Compound; Space group; Case; Method; Magnetic moment per atom [μB per atom]; measured
C20H12N4NiS8; P-1, No. 2; at 3 GPa; r2SCAN+D3(BJ); 0.0; -
HfTi2Cr2N5; R3m, No. 160; +2.4% biaxial strain in the (0001) plane, other dimensions held; HSE12; 0.5; -
Co4PtNi3; C2/m, No. 12; -; r2SCAN meta-GGA; 1.2; -
PdCo3Ni3; R3m; -; DFT (PBEsol); 1.0; -
C10H10FeN4O10; P-1, No. 2; at 1.5 GPa; HSE06 hybrid DFT; 0.1; -
C2CuN2Se2; C2/m, No. 12; -; rVV10; 0.0; -
URhAl; P-62m, No. 189; +0.75% uniaxial strain along [0001]; HSE06 hybrid DFT; 0.8; unstrained URhAl (P-62m): saturation moment per atom 0.35 μB (single crystal, 2 K, SQUID magnetometry)
TiMoVO6; P-31c, No. 163; -; TASK; 0.3; -
Li2BaCrO4; I-42m; on the lattice of Li2SrCrO4; r2SCAN meta-GGA; 0.2; -
CoPt2Cu2Al; Fmm2, No. 42; at 6 GPa; DFT-LDA; 0.1; -
L12 Fe3Ge; -; -; TPSS; 1.7; saturation moment per atom 1.65 μB (cubic L1_2 (ε1), 0 K)
L12 CrPt3; Pm-3m; -; r2SCAN meta-GGA; 0.7; saturation moment per atom 0.545 μB (Cu3Au type, 0 K, ordered state)
Cu3Co4Ni5; Pmm2, No. 25; at 10 GPa; AM05; 0.8; -
PuAl3; Pm-3m, No. 221; -; WC; 0.0; -
Mn4Be3S6Se; R3m, No. 160; -; r2SCAN meta-GGA; 1.4; -
VGeO4; Pmmm, No. 47; -; HSE06 hybrid DFT; 0.2; -